Computed values

Formula; Space group; Case; observed; Method; Remark; Result
rock-salt NaBr; Fm-3m, #225; +3% biaxial strain in the (111) plane; unstrained NaBr (Fm-3m): volume 26.65 Å³/atom (305 K, diffraction); PET-MAD-S 1.6 (machine-learned potential); -; atomic volume 27.2 Å³/atom
rock-salt TiN; Fm-3m; -; volume 9.51 Å³/atom (diffraction); PBEsol; -; atomic volume 9.3 Å³/atom
InVNAs; R3m, #160; -; -; PET-OMat-S (machine-learned potential); -; "isotropic shear modulus μ (Hill approximation) 8.68 GPa; aggregate Young's modulus Y (VRH) 24.31 GPa; elastic modulus C11 72.70 GPa; elastic modulus C12 32.86 GPa; elastic modulus C13 17.43 GPa; elastic modulus C33 82.64 GPa"
alpha-GeTe; R3m, #160; -1% biaxial strain in the (0001) plane; -; rSCAN; -; "energy relative to the unstrained structure 1.610 meV/atom; average in-plane stress (tensile positive) -0.916 GPa"
GaAl2P2As; I-4m2, #119; -; -; PET-OMAD-S (machine-learned potential); without LO-TO splitting; highest phonon wavenumber at q = 0 (without LO–TO splitting) 430 cm^-1
YAlN2; P3m1, #156; -; -; r2SCAN; -; calculated minimum direct band gap 2.946 eV
NaAs3; R-3m, #166; -; -; PBEsol; doubtful: the cell is unstable against strain in DFT; "elastic modulus C11 4.67 GPa; elastic modulus C12 28.23 GPa; elastic modulus C13 11.05 GPa; elastic modulus C33 23.91 GPa; elastic modulus C44 1.53 GPa"
PbHCl; P4/nmm, #129; on the lattice of PbFCl; -; LDA; -; electron effective mass m* 0.24 m0
InAlN2; R3m; -; -; PBEsol; -; "a-axis length 3.301 Å; c-axis length 16.39 Å; calculated density 5.468 g cm⁻³; mean nearest-neighbour distance 1.951 Å"
B2 ScIr; Pm-3m; -; a = 3.205 Å (CsCl type); PBEsol; -; "a-axis length 3.192 Å; calculated density 12.12 g cm⁻³; mean nearest-neighbour distance 2.764 Å"
2H-SnS2; P-3m1, #164; +2% biaxial strain in the (0001) plane; -; PBE+D3(BJ); doubtful; strain along the (0001) plane normal -1.756 %
TaWMoP3; P3m1, #156; -; -; r2SCAN; without LO-TO splitting; highest phonon wavenumber at q = 0 (without LO–TO splitting) 428 cm^-1
alpha-AlF3; R-3c; +1.5% biaxial strain in the (0001) plane; -; PBEsol; -; "energy relative to the unstrained structure 0.046 meV/atom; average in-plane stress (tensile positive) 0.838 GPa"
MoRuSi; F-43m, #216; -; -; LDA; -; "D(E) averaged from about 0.2 eV below to about 0.2 eV above E_F 0.174 states/eV per atom; average Fermi velocity 3.749 10⁵ m/s; isotropic shear modulus μ (Hill approximation) 82.59 GPa; aggregate Young's modulus Y (VRH) 222.1 GPa; elastic modulus C11 317.8 GPa; elastic modulus C12 198.2 GPa"
TiTaCo6; P-6m2, #187; -; -; EAM (force field); -; compression modulus 186 GPa
ordered MoAs0.5Sb0.5; P-6m2, #187; -; -; r2SCAN; -; atomic volume 17.8 Å³/atom
ordered Sc0.5In0.5N; P3m1, #156; -; -; PBEsol; -; atomic volume 14.8 Å³/atom
LiF; Fm-3m, #225; -; Poisson's ratio 0.225, longitudinal speed of sound 7.203 km/s (rock salt, 297 K, adiabatic, Hill average from single-crystal constants, resonance), transverse speed of sound 4.31 km/s, Debye temperature 732 K (calorimetric, low-temperature specific heat); PET-OMAD-S (machine-learned potential); -; "Poisson's ratio from the Hill-averaged bulk and shear moduli 0.231; polycrystalline P-wave velocity 7.730 km/s; transverse sound velocity v_t of the polycrystalline aggregate 4.575 km/s; θ_D from elastic constants 753.9 K"
wurtzite ZnO; P63mc, #186; +2% uniaxial strain along [0001]; unstrained ZnO (P63mc): volume 11.90 Å³/atom (293 K, diffraction); Tersoff (force field); -; atomic volume 11.9 Å³/atom
InAl2PAs2; I-4m2, #119; +1.5% biaxial strain in the (001) plane; -; B3LYP; -; calculated band gap 2.43 eV
Pd; Fm-3m; +1.5% biaxial strain in the (001) plane; unstrained Pd (Fm-3m): volume 14.71 Å³/atom (diffraction); GFN1-xTB (tight binding); -; atomic volume 15.9 Å³/atom
MgZn2O3; I-4m2, #119; +4.5% uniaxial strain along [001]; -; PET-MAD-S 1.6 (machine-learned potential); -; "energy relative to the unstrained structure 4.463 meV/atom; σ_uniaxial (tensile > 0) 2.983 GPa"
InTe; Fm-3m, #225; -; volume 29.22 Å³/atom (diffraction); WC; -; atomic volume 29.7 Å³/atom
wurtzite GaN; P63mc; at 12 GPa; GaN (2H, P63mc) at ambient pressure: band gap 3.4 eV; PBE0@PBE; -; calculated minimum direct band gap 4.330 eV